Calculated properties

When CaC2 (space group P-1) (relaxed from P-1 polymorph 2) is calculated with PBEsol, the formation energy per atom is 0.07 eV per atom. In experiments on CaC2 (α), the formation enthalpy is -62.8 kJ/mol, or -0.217 eV/atom (298 K).
We ran OFR2 on CdRu2P (space group Cmcm) (remark: doubtful: it includes the strain energy of another functional's geometry) and found that its formation energy per atom is -0.25 eV per atom.
We ran HSE06 on CoPd3 (space group I4/mmm) (remark: doubtful: it includes the strain energy of another functional's geometry) and found that its formation energy per atom is -0.25 eV per atom.
We ran r2SCAN on BaSrCa2Bi2O (space group I4mm) and found that its formation energy per atom is -1.79 eV per atom.
We ran optB88-vdW on Ba2CdN2 (space group I4/mmm) (remark: doubtful: it includes the strain energy of another functional's geometry) and found that its formation energy per atom is -0.47 eV per atom.
When Mg3WCu12 (space group P4/mmm) is calculated with r2SCAN, the formation energy per atom is 0.13 eV per atom.
When WNb2 (space group P-1) is calculated with PET-MAD-S 1.6 (machine-learned potential), the formation energy per atom is -0.03 eV per atom.
When LaAu2AlO4 (space group C2/m) is calculated with optPBE-vdW, the formation energy per atom is -2.08 eV per atom.
When C2H6N4O2 (space group P21/c) is calculated with r2SCAN+rVV10, the formation energy per atom is -0.37 eV per atom.
We ran PBEsol on Pb3ZnS4 (space group P-43m) and found that its formation energy per atom is -0.36 eV per atom.
When Sc8VCu2 (space group C2/m) is calculated with MACE-MPA-0 (machine-learned potential), the formation energy per atom is -0.04 eV per atom.
We ran r2SCAN+D4 on KCuS (space group Cmcm) (remark: doubtful: it includes the strain energy of another functional's geometry) and found that its formation energy per atom is -0.85 eV per atom.
When Ga3VO7 (space group R3m) is calculated with RPA@r2SCAN, the formation energy per atom is -2.15 eV per atom.
We ran HSE06 on Be4OsGe (space group F-43m) (remark: doubtful: it includes the strain energy of another functional's geometry) and found that its formation energy per atom is -0.24 eV per atom.
When Rb2OsRuF12 (space group C2) is calculated with r2SCAN (remark: doubtful: it includes the strain energy of another functional's geometry), the formation energy per atom is -2.14 eV per atom.
When ordered Zr0.5Ti0.5FeIrSi (space group P-4m2) is calculated with r2SCAN, the formation energy per atom is -0.55 eV per atom.
We ran PBEsol on Cs4TlBi3 (space group Pmm2) and found that its formation energy per atom is -0.34 eV per atom.
When Zn3CdSn4As6Sb2 (space group P1) is calculated with SevenNet-0 (machine-learned potential), the formation energy per atom is -0.15 eV per atom.
When H4MnAs3NS6 (space group R3) is calculated with PET-OMat-S (machine-learned potential), the formation energy per atom is -0.31 eV per atom.
We ran LDA on MgCr5Se8 (space group F-43m) and found that its formation energy per atom is -0.42 eV per atom.
When YMnC (space group P42/mmc) is calculated with HSE06 (remark: not the ground state; doubtful), the formation energy per atom is -0.18 eV per atom.
We ran r2SCAN+rVV10 on Hf2TiSnTe6S2 (space group P2/m) and found that its formation energy per atom is -0.89 eV per atom.
We ran SevenNet-0 (machine-learned potential) on CsBe4Sb3 (space group P4/mmm) and found that its formation energy per atom is -0.01 eV per atom.
When CsO4Cl (space group P42/nmc) is calculated with LDA (remark: doubtful: it includes the strain energy of another functional's geometry), the formation energy per atom is -0.98 eV per atom. As measured, CsO4Cl (Pnma) has a formation enthalpy of -443 kJ/mol (at 298 K).
We ran rVV10 on SrPbPI (space group Pmm2) and found that its formation energy per atom is -0.73 eV per atom.
When Ca8BiAsTe4Br2 (space group C222) is calculated with HSE06, the formation energy per atom is -1.69 eV per atom.
We ran BEEF-vdW on LaPtAs (space group I41md) and found that its formation energy per atom is -1.26 eV per atom.
We ran HSE06 on Al3B4N6As (space group R3m) (remark: doubtful: it includes the strain energy of another functional's geometry) and found that its formation energy per atom is -0.78 eV per atom.
When Cr2WCo5 (space group Cmmm) is calculated with SOGGA, the formation energy per atom is 0.06 eV per atom.
We ran r2SCAN on Cs2LiCrH6 (space group P-3m1) (spins ferromagnetic) and found that its formation energy per atom is -0.35 eV per atom.
We ran LDA on ordered RbMg0.5Hg0.5F3 (space group Fm-3m) and found that its formation energy per atom is -2.85 eV per atom.
When ScNi2Zn (space group P4/mmm) is calculated with MS0, the formation energy per atom is -0.35 eV per atom.